Simulation summary

* Fe₂Na₂OSe₂ (No. 139), parallel spin alignment: r2SCAN meta-GGA DOS within ~0.4 eV of E_F 0.301 states/eV per atom, spin polarization near the Fermi level -77.94 %, maximum site-projected spin moment 3.511 μ_B [measured: Fe2Na2OSe2 (I4/mmm): ordered moment = 3 μB (powder, for Fe, 57Fe Mössbauer hyperfine field extrapolated to 0 K)]
* Cs2Ba2PAs (P4mm): DFT (PBEsol) calculated band-gap energy 0.92 eV
* FePd₂Co₂ (No. 107): r2SCAN+SOC DOS within ~0.2 eV of E_F 0.732 states/eV per atom, maximum site-projected spin moment 3.105 μ_B, largest orbital moment magnitude on any atom 0.080 μ_B
* TlGdSe₂ (No. 166): DFT (PBEsol) lattice parameter along the a axis 4.149 Å, c 22.77 Å, crystal density 7.623 g/cm³, average nearest-neighbor distance 2.971 Å [measured: a = 4.23, c = 23.13 Å (α-NaFeO2 type); TlGdSe2 (monoclinic): density = 7.13 g/cm³ (X-ray)]